{"compound": "Fe3Pd5", "space_group": "Pmm2, orthorhombic", "method": "PW91", "density of states within about 0.2 eV of the Fermi level [states/eV per atom]": 0.804, "spin polarisation near the Fermi level [%]": -63.76, "largest spin moment on one atom [μB]": 3.063}
{"compound": "half-Heusler LiZnP", "system": "+1% biaxial strain in the (001) plane", "method": "GGA-PBE", "remark": "without LO-TO splitting", "top optical phonon [cm⁻¹]": 355, "observed": "unstrained LiZnP (F-43m): highest zone-centre phonon = 363 cm⁻¹ (Raman scattering)"}
{"compound": "Ti2NbMoS8", "space_group": "C2/m, monoclinic", "method": "GFN1-xTB (tight binding)", "density of states within about 0.4 eV of the Fermi level [states/eV per atom]": 0.929}
{"compound": "β-Si3N4", "system": "started as P63", "method": "PET-OMat-S+D3(BJ) (machine-learned potential)", "energy relative to the P31c structure [meV/atom]": 1.03}
{"compound": "Hg", "space_group": "C2/m", "method": "GGA-PBEsol", "theoretical band gap [eV]": 0.00, "observed": "Hg (solid): band gap = 0 eV (a metal, no gap)"}
{"compound": "TaPtS4", "space_group": "P2/m, monoclinic", "method": "PBE+D3(BJ)", "density [g/cm³]": 7.311, "mean distance to the nearest neighbour [Å]": 2.425, "lattice constant a [Å]": 5.489, "lattice constant b [Å]": 3.496, "lattice constant c [Å]": 5.970, "β of the conventional cell [°]": 90.52}
{"compound": "Ag2CoAl", "space_group": "P4/mmm, tetragonal", "system": "at 4 GPa", "method": "GGA-PBEsol", "theoretical band gap [eV]": 0.00}
{"compound": "MgHg2S3", "space_group": "P3m1, trigonal", "method": "GGA-PBEsol", "remark": "doubtful: the gap is so narrow that the bands may be inverted", "hole mass (harmonic mean over directions) [m_e]": 0.105}
{"compound": "B4NAsSb2", "space_group": "R3m, rhombohedral", "method": "GGA-PBE", "density of states within about 0.2 eV of the Fermi level [states/eV per atom]": 0.095}
{"compound": "SnGeS2Se2", "system": "2D form, -2% uniaxial strain along a shortest lattice vector", "method": "WC", "ionization potential [eV]": 5.58}
{"compound": "Rh2ZnGe3", "space_group": "Fmm2, orthorhombic", "method": "PET-MAD-S 1.6 (machine-learned potential)", "bulk modulus [GPa]": 133}
{"compound": "RhCuAl4", "space_group": "P4/mmm, tetragonal", "method": "vdW-DF-cx", "remark": "doubtful: it includes the strain energy of another functional's geometry", "energy of formation [eV per atom]": -0.28}
{"compound": "Al2Ru", "space_group": "P-3m1, trigonal", "system": "on the lattice of Al2Cu", "method": "PET-OMAD-S (machine-learned potential)", "lowest optical phonon at the zone centre (negative if imaginary) [cm⁻¹]": 164.5}
{"compound": "Al4PSb2As", "space_group": "Pmm2", "system": "at 8 GPa", "method": "B3LYP", "theoretical band gap [eV]": 1.86}
{"compound": "NaCl-type AgI", "method": "GGA-PBEsol", "hole mass (harmonic mean over directions) [m_e]": 0.363}
{"compound": "VWSSe3", "space_group": "P3m1, trigonal", "method": "PBE+D3(BJ)", "net moment [μB per atom]": 0.14}
{"compound": "HfPI", "space_group": "P3m1", "method": "PBE+D3(BJ)", "remark": "without LO-TO splitting", "top optical phonon [cm⁻¹]": 306}
{"compound": "TaSn2S3Se3", "space_group": "P3m1, trigonal", "system": "on the lattice of VSn2S3Se3", "method": "GGA-PBE", "density of states within about 0.2 eV of the Fermi level [states/eV per atom]": 0.236}
{"compound": "h-TiAl2", "method": "GGA-PBEsol", "volume [Å³ per atom]": 15.6, "observed": "volume = 16.09 Å³/atom (diffraction)"}
{"compound": "Nb2C", "space_group": "P-3m1, trigonal", "system": "at 12 GPa", "method": "GGA-PBEsol", "density of states within about 0.2 eV of the Fermi level [states/eV per atom]": 0.490, "mean Fermi velocity [10⁵ m/s]": 3.133}
{"compound": "Rb2CdHfSe4", "space_group": "P-6m2, hexagonal", "system": "-0.75% biaxial strain in the (0001) plane", "method": "PET-OMAD-S (machine-learned potential)", "energy relative to the unstrained cell [meV/atom]": 0.607, "mean in-plane stress, positive in tension [GPa]": -0.380}
{"compound": "Ag2Te", "space_group": "I4/mmm, tetragonal", "method": "GGA-PBEsol", "volume [Å³ per atom]": 23.9, "observed": "Ag2Te (P21/c): volume = 22.61 Å³/atom (diffraction)"}
{"compound": "TiMoN2", "space_group": "P3m1, trigonal", "method": "GGA-PBE", "lattice constant a [Å]": 3.093, "lattice constant c [Å]": 5.790, "density [g/cm³]": 5.949, "mean distance to the nearest neighbour [Å]": 1.949}
{"compound": "Zr3TiNb2N6", "space_group": "Pm, monoclinic", "system": "+1% uniaxial strain along [100]", "method": "GGA-PBE", "volume [Å³ per atom]": 11.3}